DFT results

vanadium(II) iodide (Pnnm) was studied in r2SCAN+U+rVV10, where its atomic volume equals 31.6 Å3/atom.
Al3 O6 V1 (R-3) was studied in r2SCAN+U, where its atomic volume equals 8.9 Å3/atom.
Within r2SCAN meta-GGA, Al13 Th7 (P-6) is found to have an atomic volume of 24.3 Å3/atom.
Al2 H3 Rb2 (Pmma) was studied in r2SCAN meta-GGA, where its atomic volume equals 25.6 Å3/atom.
O4 Ta2 V1 (Pnnm) was studied in r2SCAN meta-GGA, where its atomic volume equals 11.4 Å3/atom.
Within r2SCAN meta-GGA, Br2 Mg3 S4 Si1 (Pnma) is found to have an atomic volume of 21.7 Å3/atom.
Mn1 O4 Tc1 (Pnc2) was studied in r2SCAN meta-GGA, where its atomic volume equals 10.0 Å3/atom.
Ca1 Cr2 F10 (C2) was studied in r2SCAN+U, where its atomic volume equals 14.8 Å3/atom.
Within r2SCANh, tetragonal SrSnO3 (I4/mcm) is found to have an atomic volume of 13.1 Å3/atom. Experimentally, SrSnO3 (Pnma) has a volume of 13.13 Å³/atom (diffraction).
Within HSE06 hybrid DFT, copper(I) tetrathiophosphate (Pmn2₁) is found to have an atomic volume of 17.6 Å3/atom. As measured, it has a volume of 17.52 Å³/atom (diffraction).
Within r2SCAN meta-GGA, Mg1 O6 Ra2 U1 (P6₃mc) is found to have an atomic volume of 16.1 Å3/atom.
Within r2SCAN+rVV10, Mo1 O4 Ta1 (P2/c) is found to have an atomic volume of 11.6 Å3/atom.
Cr1 O5 P1 V1 (Imma) was studied in r2SCAN+rVV10, where its atomic volume equals 10.9 Å3/atom.
Within r2SCAN meta-GGA, Li5 Mn3 Sb4 (P-43m) is found to have an atomic volume of 22.6 Å3/atom.
H2 O2 Si1 (R-3m) was studied in r2SCAN meta-GGA, where its atomic volume equals 13.2 Å3/atom.
Ba1 S4 Y2 (Cmcm) was studied in r2SCAN+rVV10, where its atomic volume equals 25.6 Å3/atom.
Within r2SCAN meta-GGA, Ba2 F6 Zn1 (I4/mmm) is found to have an atomic volume of 15.1 Å3/atom.
Within r2SCAN meta-GGA, Pt16 Si7 Zr6 (Fm-3m) is found to have an atomic volume of 15.8 Å3/atom.
Ba1 Hg1 O2 (P6₃/mmc) was studied in r2SCAN meta-GGA, where its atomic volume equals 23.1 Å3/atom. As measured, Ba1 Hg1 O2 (P6322) has a volume of 20.59 Å³/atom (diffraction).
Within r2SCAN+rVV10, SrGa2S4 (I-4) is found to have an atomic volume of 23.9 Å3/atom.
Within r2SCAN+rVV10, Fe1 I4 Sc4 (Ibam) is found to have an atomic volume of 31.7 Å3/atom.
Within r2SCAN+rVV10, V2TeI2 (P-3m1) is found to have an atomic volume of 28.4 Å3/atom.
C2 Li7 Nd1 (P4/mmm) was studied in r2SCAN+rVV10, where its atomic volume equals 20.5 Å3/atom.
Within DFT (PBE), NiPd3Al4 (Im-3m) is found to have an atomic volume of 14.0 Å3/atom.